First-principles data

- AuIr2Lu2YMg3 [Amm2]: PET-MAD-S 1.6 (machine-learned potential) V/N 20.2 Å^3/atom
- Ga2PdPtZr2 [P-6m2]: MACE-MPA-0 (machine-learned potential) V/N 17.4 Å^3/atom
- ordered Sr0.5Ca0.5Ag [P4/mmm]: PET-MAD-S 1.6 (machine-learned potential) V/N 27.1 Å^3/atom
- palmierite-type Nb2Ba3O8: DFT-HSE06 V/N 17.5 Å^3/atom; vs observed: volume = 17.29 Å³/atom (diffraction)
- SnTi2O6 [P-31m]: DFT-r2SCAN V/N 10.8 Å^3/atom
- Nb4BC7 [P-6m2]: MS-B86bl V/N 9.1 Å^3/atom
- Ni8Zr [I4/mmm]: DFT-r2SCAN V/N 11.6 Å^3/atom
- Pt2LaSi2 [Fmmm]: MS0 V/N 17.9 Å^3/atom
- A15 W3Si [Pm-3n]: WC V/N 14.9 Å^3/atom
- LaFeCN [P4/nmm]: DFT-PBEsol V/N 11.9 Å^3/atom
- AlCuNiNb [I-4m2]: BEEF-vdW V/N 13.9 Å^3/atom
- LaTi2Ga4 [I4/mmm]: DFT-PBEsol V/N 18.1 Å^3/atom